Computed values

| formula | symmetry | method | remark | result | lab value |
|---|---|---|---|---|---|
| YWO4 | C2 | r²SCAN+U shifted to the HSE06 gap | - | refractive index at 589 nm for light polarized along b 2.19; principal refractive index at 589 nm (51° from a) 2.19; refractive index (589 nm, 11° from c) 2.33 | - |
| TiNa$_{2}$Cl$_{4}$ | No. 55 | HSE06 | - | calculated min. direct gap 2.97 eV | - |
| In$_{3}$ZnRh$_{4}$ | No. 123 | r2SCAN | - | modulus of rigidity 78.2 GPa; Young's modulus E 205 GPa; Poisson's ratio 0.31; mass density 10.9 g/cm^3; bulk modulus of elasticity 178 GPa; universal anisotropy 0.19 | - |
| Ag$_{6}$CaCl$_{8}$ | No. 147 | r²SCAN + SOC | - | r2SCAN+SOC band gap 2.19 eV | - |
| bismuthinite (Bi2S3) | Pnma | r²SCAN+rVV10 | - | modulus of rigidity 19.1 GPa; Young's modulus E 48.7 GPa; Poisson's ratio 0.28; mass density 6.81 g/cm^3; bulk modulus of elasticity 33.9 GPa; universal anisotropy 2.0 | Young's modulus = 41.5 GPa, density = 6.781 g/cm³ (bismuthinite, native mineral, specific gravity), bulk modulus = 36.6 GPa |
| UK$_{4}$O$_{5}$ | No. 2 | r2SCAN | - | mean Bader effective charge Q$_{B}$ of K 0.83 e; mean Bader effective charge Q$_{B}$ of U 2.89 e; mean Bader effective charge Q$_{B}$ of O -1.24 e | - |
| Sn$_{3}$Mg$_{4}$Ba$_{2}$Sb | No. 115 | r2SCAN | - | mean Ba Bader volume 30.2 Å³; mean Mg Bader volume 8.4 Å³; mean Sn Bader volume 52.3 Å³; mean Sb Bader volume 43.5 Å³ | - |
| Bi$_{2}$PtFeHf$_{2}$ | No. 122 | r²SCAN shifted to the HSE06 gap | - | n$_{∞}$ 4.36; optical permittivity ε$_{opt}$ 19.0; n at 589 nm 5.74; Δn (long-wavelength limit) 0.045; birefringence at a wavelength of 589 nm 1.114; lowest photon energy with direct absorption coefficient α$_{dir}$ ≥ 1 μm⁻¹ 0.92 eV | - |
| Ho(CO$_{3}$)(OH) | No. 19 | HSE06 | 4f levels left out | calculated min. direct gap 7.35 eV | - |
| Ta$_{5}$Ge$_{3}$C | No. 193 | r2SCAN | - | average interband ε₂ between 800 and 2500 nm 44 | - |
| Tc$_{2}$Ba$_{6}$ON$_{6}$ | No. 148 | r2SCAN | - | Tc quadrupolar coupling constant C$_{Q}$ (absolute value) 74.6 MHz; highest Tc NQR frequency 12.4 MHz; electric field gradient V$_{zz}$ at O 0.20 ×10²¹ V/m²; O quadrupolar asymmetry parameter η$_{Q}$ 0.77; O quadrupolar coupling constant C$_{Q}$ (absolute value) 0.127 MHz; highest O NQR frequency 0.035 MHz | - |
| Ga$_{3}$PSe$_{3}$ | No. 31 | r²SCAN + SOC | - | spin splitting of the valence band 0.00 meV; conduction-band spin splitting 0.00 meV | - |
| IrCs$_{4}$O$_{5}$ | No. 79 | r2SCAN | - | electron density-of-states effective mass 3.6 m0; effective density of states in the conduction band at room temperature 1.7e+20 per cm³; CB1–CB2 separation within the CBM spin channel 0.03 eV; effective mass of a hole (m*$_{h}$) 31 m0; hole density-of-states effective mass 18 m0; effective density of states for holes at room temperature 2e+21 per cm³ | - |
| ZnRu$_{4}$Si$_{3}$ | No. 123 | r2SCAN | - | hyperbolic bandwidth 0.00 eV; average interband ε₂ between 800 and 2500 nm 10 | - |
| Zn$_{5}$NiSc | No. 123 | r2SCAN | - | optical reflectivity R at 450 nm 51 %; optical reflectivity R at 550 nm 61 %; optical reflectivity R at 633 nm 60 %; optical reflectivity R at 650 nm 60 % | - |
| NaTl2InBr4 | P2/m | r²SCAN+rVV10 shifted to the HSE06 gap | - | n$_{∞}$ 2.20; optical permittivity ε$_{opt}$ 4.82; n at 589 nm 2.43; Δn (long-wavelength limit) 0.029; birefringence at a wavelength of 589 nm 0.027; lowest photon energy with direct absorption coefficient α$_{dir}$ ≥ 1 μm⁻¹ 2.05 eV | - |
| Os$_{2}$Dy | No. 194 | r2SCAN | - | C11 297 GPa; C12 213 GPa; C13 191 GPa; C33 277 GPa; C44 55.6 GPa | - |
| La$_{3}$Ba$_{5}$S$_{8}$ | No. 166 | r²SCAN+rVV10 | - | mean Bader effective charge Q$_{B}$ of Ba 1.33 e; mean Bader effective charge Q$_{B}$ of La 1.76 e; mean Bader effective charge Q$_{B}$ of S -1.49 e | - |
| Sr4Rh2HfO9 | P321 | r2SCAN | - | hole eff. mass (c direction) 3.6 m0 | - |
| PtPdCo$_{2}$Si$_{2}$ | No. 99 | r2SCAN | - | nearest-neighbour Co–Si distance 2.26 Å; nearest-neighbour Pd–Si distance 2.37 Å; nearest-neighbour Pt–Si distance 2.39 Å | - |
| Mg2Ni5AlB2 | P4/mbm | r2SCAN | - | nearest-neighbour Ni–B distance 2.03 Å; nearest-neighbour Mg–B distance 2.48 Å; nearest-neighbour Ni–Al distance 2.49 Å | - |
| C$_{14}$H$_{13}$N$_{3}$O | No. 4 | r²SCAN+rVV10 shifted to the HSE06 gap | - | lowest photon energy with direct absorption coefficient α$_{dir}$ ≥ 1 μm⁻¹ 3.62 eV; calculated E$_{onset}$ − E$_{g}$ 0.01 eV; lowest photon energy with direct absorption coefficient α$_{dir}$ ≥ 10 μm⁻¹ 3.85 eV; linear absorption coefficient (direct transitions, 589 nm) 0.00 per μm; limiting efficiency of a 0.5-micrometre-thick solar cell based on the direct absorption spectrum 0.8 % | - |
| Ge$_{2}$SbSe$_{3}$ | No. 11 | HSE06 | - | calculated fundamental gap including spin–orbit effects 0.00 eV | - |
| Mn$_{5}$Mo$_{2}$VB$_{2}$ | No. 127 | r2SCAN | - | (ρλ)_max (worst transport axis) 23.5 ×10⁻¹⁶ Ω m²; transport spin polarization P$_{t}$ -3 % | - |